As1 Ga8 N7 in Fm-3m, cubic was studied in PET-OMat-S (machine-learned potential), where its formation energy from the elements equals 0.22 eV atom⁻¹. Al1 O6 Ta2 in P4₂/mnm, tetragonal was studied in DFT (r2SCAN), where its formation energy from the elements equals -3.05 eV atom⁻¹. ZrTaSe2Te2 in P-3m1 was studied in optB88-vdW (remark: doubtful: it includes the strain energy of another functional's geometry), where its formation energy from the elements equals -0.87 eV atom⁻¹. Within DFT (PBEsol), Ag7 Cu3 in P4/mmm, tetragonal is found to have a formation energy from the elements of 0.03 eV atom⁻¹. Ga6 P1 Sb5 in C2, monoclinic was studied in hybrid DFT (HSE06), where its formation energy from the elements equals -0.27 eV atom⁻¹. SrScAgTe3 in P21/m was studied in AM05 (remark: doubtful: it includes the strain energy of another functional's geometry), where its formation energy from the elements equals -1.15 eV atom⁻¹. Au5 Cu8 Pd1 in Cmmm, orthorhombic was studied in SevenNet-0 (machine-learned potential), where its formation energy from the elements equals -0.03 eV atom⁻¹. Ni5 Se2 Si1 in I4/mmm, tetragonal was studied in SevenNet-0 (machine-learned potential) (remark: doubtful: it includes the strain energy of another functional's geometry), where its formation energy from the elements equals -0.38 eV atom⁻¹. Mo1 Ta6 in R-3, rhombohedral was studied in hybrid DFT (HSE06) (remark: doubtful: it includes the strain energy of another functional's geometry), where its formation energy from the elements equals -0.05 eV atom⁻¹. Within DFT (r2SCAN), K2NaLiAg4I8 in P222 is found to have a formation energy from the elements of -1.02 eV atom⁻¹. Within PET-MAD-S 1.6 (machine-learned potential), Ag1 Cu1 La2 in Pmn2₁, orthorhombic (remark: doubtful: it relaxed to a cell whose proportions differ from the given one's by over 8%) is found to have a formation energy from the elements of -0.20 eV atom⁻¹. Mg1 Pb6 S7 in C2/m, monoclinic was studied in DFT (LDA) (remark: doubtful: it includes the strain energy of another functional's geometry), where its formation energy from the elements equals -0.69 eV atom⁻¹. Pt6Ir4AlCo in Amm2 was studied in N12 (remark: not the ground state), where its formation energy from the elements equals -0.09 eV atom⁻¹. LaPtGa2 in Cmcm was studied in optB88-vdW (remark: doubtful: it includes the strain energy of another functional's geometry), where its formation energy from the elements equals -0.90 eV atom⁻¹. Cu1 Hf1 Zn1 in P-6m2, hexagonal was studied in DFT (r2SCAN), where its formation energy from the elements equals -0.19 eV atom⁻¹. A sheet of Bi2Sb2STe5 in Cm (1 layer) was studied in rev-vdW-DF2, where its formation energy from the elements equals -0.14 eV atom⁻¹. Ru5 Si4 W1 in P4/mmm, tetragonal was studied in MACE-MPA-0 (machine-learned potential), where its formation energy from the elements equals -0.53 eV atom⁻¹. Within SCAN, Hf1 O4 S4 Ti1 Zr2 in C2, monoclinic (remark: doubtful: it includes the strain energy of another functional's geometry) is found to have a formation energy from the elements of -2.45 eV atom⁻¹. Within r2SCAN+SOC, Bi1 In1 Te2 in R3m, rhombohedral (remark: doubtful: it includes the strain energy of another functional's geometry) is found to have a formation energy from the elements of -0.20 eV atom⁻¹. ScCr2W3 in Cm was studied in PET-OMat-S (machine-learned potential), where its formation energy from the elements equals 0.15 eV atom⁻¹. Experiment gives KHS (R-3m) a formation enthalpy of -63.2 kcal/mol (298 K). KHS (potassium sulfhydrate) in Pmc2₁, orthorhombic was studied in PET-OMAD-S (machine-learned potential), where its formation energy from the elements equals -0.75 eV atom⁻¹. Fe1 Nb3 Ta2 in Cm, monoclinic was studied in PET-OMat-S (machine-learned potential), where its formation energy from the elements equals 0.01 eV atom⁻¹. As measured, Al3 Ni1 Y1 (Pnma) has a formation enthalpy of -299 kJ/mol (high-temperature direct synthesis calorimetry). Al3 Ni1 Y1 in Pnma, orthorhombic was studied in DFT (PBEsol), where its formation energy from the elements equals -0.61 eV atom⁻¹. Pb2 S1 Te1 in R3m, rhombohedral was studied in MS0 (remark: doubtful: it includes the strain energy of another functional's geometry), where its formation energy from the elements equals -0.35 eV atom⁻¹. Within vdW-DF2, Ge4 Ni1 Ru1 in I4/mcm, tetragonal is found to have a formation energy from the elements of 0.07 eV atom⁻¹. Within DFT (PBEsol), B2 Ge1 Mg1 O6 in R-3, rhombohedral is found to have a formation energy from the elements of -2.35 eV atom⁻¹. Al1 Ga3 Se6 in Cm, monoclinic was studied in DFT (r2SCAN), where its formation energy from the elements equals -0.77 eV atom⁻¹. Au1 Pd1 Zr4 in P4/mmm, tetragonal was studied in r2SCAN+D3(BJ)-ATM (remark: doubtful: it includes the strain energy of another functional's geometry), where its formation energy from the elements equals -0.48 eV atom⁻¹. When BeO (P63mc) is measured, the formation enthalpy is -610.9 kJ/mol (298 K). Within DFT (PBEsol), BeO (beryllium monoxide) in F-43m, cubic is found to have a formation energy from the elements of -2.84 eV atom⁻¹. Within DFT (PBEsol), Ag3 Cu1 in P4/nmm, tetragonal is found to have a formation energy from the elements of 0.03 eV atom⁻¹. Bi1 Cs2 F6 in Fm-3m, cubic was studied in r2SCAN+SOC (remark: doubtful: it includes the strain energy of another functional's geometry), where its formation energy from the elements equals -2.54 eV atom⁻¹. Within SevenNet-l3i5 (machine-learned potential), Ba1 Ir1 Rh1 Si2 in I-4m2, tetragonal is found to have a formation energy from the elements of -0.84 eV atom⁻¹.